Calculated properties

HSE06 predicts that BaPt2Ni (R-3m, #166) has a ΔEf of -0.49 eV atom⁻¹.

LDA gives Li4OI2 (I4/mmm, #139) a me* of 0.69 m0.

HISS+SOC predicts that Ti2Ga (Cmcm, #63) has an average DOS within approximately ±0.2 eV of the Fermi level of 0.438 states/eV per atom.

PBEsol predicts that LiZrPtGa (F-43m, #216) has a volume per atom of 15.4 Å³/atom.

LDA gives LiVTe2 (P63/mmc, #194) ((0001)-plane biaxial strain: -1%) (remark: without LO-TO splitting) an ω_max(Γ) of 351 1/cm.

MACE-MPA-0 (machine-learned potential) gives BiGaAlAs3 (C2221, #20) a ΔEf of -0.14 eV atom⁻¹.

HSE06 predicts that NbFe2In (Fm-3m, #225) (biaxially strained by +2% in the (110) plane, cell otherwise fixed) has an average nearest-neighbor distance of 2.643 Å, a min. Nb–1NN distance of 2.641 Å and a maximum distance from Nb to its first-shell neighbors of 2.684 Å.

HISS predicts that ordered CdS0.2Se0.6Te0.2 (I4mm, #107) has a volume per atom of 23.5 Å³/atom.

MACE-MPA-0 (machine-learned potential) gives antiperovskite Ba3SnO (Pm-3m, #221) a ΔEf of -1.45 eV atom⁻¹.

HSE06 gives TaRuCo (P63/mmc, #194) (+3% [0001] uniaxial strain) a theoretical Eg of 0.00 eV.

LDA gives Hg2Zn4S5Se (R3m) a me* of 0.08 m0.

PBEsol predicts that SrZnAsF (P4/nmm) has a theoretical minimum direct band gap of 0.671 eV.

HISS gives Nb4CuSn (I422, #97) a volume per atom of 17.6 Å³/atom.

As measured, Lu2S3 (R-3c) has a highest zone-centre phonon of 312 cm⁻¹ (doped, highest Raman peak). rVV10 gives Lu2S3 (Pnma, #62) (fixed Sb2S3 cell) (remark: without LO-TO splitting) an ω_max(Γ) of 296 1/cm.

MS-B86bl gives IrC2 (Immm) a volume per atom of 10.0 Å³/atom.

r²SCAN gives Fe5Ga (C2/m, #12) (remark: without LO-TO splitting) an ω_max(Γ) of 317 1/cm.